Calculated properties

PBEsol gives ordered In0.5Ga0.5P0.5Sb0.5 [Pmm2, no. 25] a bulk modulus B_0 of 58 GPa.

PET-OMat-S (machine-learned potential) gives Cd3SnTe4 [Pm-3m, no. 221] a bulk modulus B_0 of 41 GPa.

r2SCAN predicts that body-centered cubic tantalum has a bulk modulus B_0 of 203 GPa. Measurements on Ta (Im-3m) find a bulk modulus of 194 GPa (isothermal, pressure derivative fixed from ultrasonics, diamond anvil cell XRD).

MEAM (force field) predicts that FeMn2 [P-3m1, no. 164] has a bulk modulus B_0 of 148 GPa.

SevenNet-l3i5 (machine-learned potential) gives NaInS2 [Pna2_1, no. 33] a bulk modulus B_0 of 31 GPa.

PET-MAD-S 1.6 (machine-learned potential) gives In2GaSb3 [I-4m2, no. 119] a bulk modulus B_0 of 44 GPa.

PET-MAD-S 1.6+D3(BJ) (machine-learned potential) gives cubic SrTiO3 [Pm-3m] a bulk modulus B_0 of 180 GPa. In the lab, it shows a bulk modulus of 183 GPa (cubic, polycrystal, 293 K).

PET-OMat-S (machine-learned potential) gives Cu3CoNi2P3 [Amm2, no. 38] a bulk modulus B_0 of 166 GPa.

PET-OMat-S (machine-learned potential) predicts that ZrMoN2 [P-6m2, no. 187] has a bulk modulus B_0 of 265 GPa.

optB88-vdW gives HfTaC2 [P4/mmm, no. 123] (fixed VTaC2 cell) a bulk modulus B_0 of 476 GPa.

PET-OMAD-S (machine-learned potential) gives Li2O [Pn-3m] (remark: doubtful: the cell is unstable against strain in DFT) a bulk modulus B_0 of 51 GPa. In the lab, Li2O (Fm-3m) shows a bulk modulus of 82 GPa (300 K, from elastic constants by inelastic neutron scattering).

MACE-MPA-0+D3(BJ) (machine-learned potential) gives CuNbO3 [R-3, no. 148] a bulk modulus B_0 of 129 GPa.

PET-OMat-S (machine-learned potential) predicts that Cr2SbBi [P-6m2, no. 187] has a bulk modulus B_0 of 68 GPa.

PBEsol gives zinc germanium nitride (ZnGeN2) [R3m, no. 160] a bulk modulus B_0 of 163 GPa.

MACE-MPA-0 (machine-learned potential) predicts that ScSn3As4 [Pm-3m, no. 221] has a bulk modulus B_0 of 73 GPa.

MACE-MPA-0 (machine-learned potential) predicts that Li2PtO2 [Immm, no. 71] (fixed Li2NiO2 cell) (remark: doubtful: it relaxed to a cell whose proportions differ from the given one's by over 8%) has a bulk modulus B_0 of 126 GPa.

PBE predicts that CoCu [P4/nmm, no. 129] has a bulk modulus B_0 of 162 GPa.

PBEsol predicts that cubic vanadium nitride has a bulk modulus B_0 of 345 GPa. In the lab, VN (B1, Fm-3m) shows a bulk modulus of 268 GPa (film on MgO substrate).

r²SCAN+rVV10 predicts that β-HgS [F-43m] (on the lattice of CdS) has a bulk modulus B_0 of 69 GPa. In experiments on unstrained HgS (α (cinnabar), P3121), the bulk modulus is 19.4 GPa (298 K).

rVV10 gives GeCl2 [P-3m1] a bulk modulus B_0 of 22 GPa.

PET-OMat-S (machine-learned potential) predicts that ordered Ta0.5Nb0.5Rh3 [P4/mmm, no. 123] has a bulk modulus B_0 of 246 GPa.

SevenNet-l3i5 (machine-learned potential) predicts that ordered AlP0.8As0.2 [Imm2, no. 44] has a bulk modulus B_0 of 83 GPa.

r2SCAN predicts that Cu2ScAlO4 [P-3m1, no. 164] has a bulk modulus B_0 of 164 GPa.

PBEsol gives CdZnSSe [P3m1] a bulk modulus B_0 of 63 GPa.

PET-OMat-S (machine-learned potential) predicts that Ga6Al2N7P [Cm, no. 8] has a bulk modulus B_0 of 149 GPa.

PET-OMat-S (machine-learned potential) predicts that Mg6STe5 [Cm] has a bulk modulus B_0 of 36 GPa.

PBE gives ZrGeTe [P4/nmm, no. 129] a bulk modulus B_0 of 39 GPa.

PBEsol gives ordered ScGa0.5Al0.5O3 [R3, no. 146] (fixed In2GaAlO6 cell) a bulk modulus B_0 of 161 GPa.

vdW-DF-C09 gives L12 Ni3Pt a bulk modulus B_0 of 240 GPa.

PBE gives wurtzite indium nitride [P6_3mc, no. 186] a bulk modulus B_0 of 121 GPa. Experimentally, it has a bulk modulus of 144 GPa (wurtzite, X-ray diffraction).

PBE predicts that Ba3SSe2 [P-6m2, no. 187] has a bulk modulus B_0 of 37 GPa.

MACE-MPA-0+D3(BJ) (machine-learned potential) predicts that SnMoS4 [P-6m2, no. 187] has a bulk modulus B_0 of 59 GPa.